With DFT-r2SCAN, we obtain for delafossite FeCuO2 a magnetic moment of 0.0 μB per atom. Experimentally, it has a saturation moment per atom of 1.25 μB (delafossite, rhombohedral, powder, in a saturating field, 8 K, pulsed-field magnetization). Calculations on MoBa16Ge16Si15 [#146] with DFT-r2SCAN yield a volume of 27 Å³ per atom. With DFT-r2SCAN, we obtain for the (100) surface of Ni3Fe7 [#123] a surface energy of 2.5 J/m². With DFT-r2SCAN, we obtain for the (100) surface of Ga3Sr3N5 [#2] a surface energy of 0.9 J/m².